First-principles data

1. Li₁₀N₃Br in P6̄m2, No. 187, +1% biaxial strain in the (0001) plane: DSH theoretical band-gap energy 3.1 eV
2. Sc3As2S in P-3m1, +3.6% biaxial strain in the (0001) plane, other dimensions held: r2SCAN meta-GGA mean distance to the closest neighbouring atom 2.746 Å, minimum distance from S to its nearest neighbors 2.772 Å, maximum first-shell bond length around sulfur 2.772 Å
3. lithium scandium rhodium antimonide LiScRhSb in F4̄3m, No. 216: DFT (PBEsol) (remark: without LO-TO splitting) top zone-centre optical mode 379 cm^-1
4. AgCaSeCl in R3̄m, No. 166, -1.5% biaxial strain in the (0001) plane: HSE06+D3 lattice parameter along the a axis 4.208 Å, lattice constant c 38.35 Å, mass per unit volume 4.444 g/cc, mean distance to the closest neighbouring atom 2.731 Å, minimum distance from Se to its nearest neighbors 2.698 Å, maximum first-shell bond length around selenium 2.942 Å
5. CoNi₇ intermetallic in Fm3̄m, No. 225: HSE06 hybrid DFT spin polarization P close to the Fermi level -47.83 %, modulus of rigidity (Hill average) 88.52 GPa, modulus of elasticity (Hill average) 215.9 GPa, single-crystal elastic constant C11 161.3 GPa, single-crystal elastic constant C12 112.0 GPa, single-crystal elastic constant C44 192.5 GPa
6. CaPdF6 in Fm-3m, +1% biaxial strain in the (111) plane: PET-OMat-S (machine-learned potential) strain energy 0.502 meV/atom, average in-plane stress (tensile positive) 0.435 GPa
7. Ta₄W₅ intermetallic in P3̄m1, No. 164: DFT (PBEsol) lowest zone-centre optic mode frequency (negative when imaginary) 105.4 cm^-1
8. SrSi2 in P4332: PET-OMAD-S (machine-learned potential) volume per atom 23 A^3/atom; vs experiment: volume = 23.04 Å³/atom (diffraction)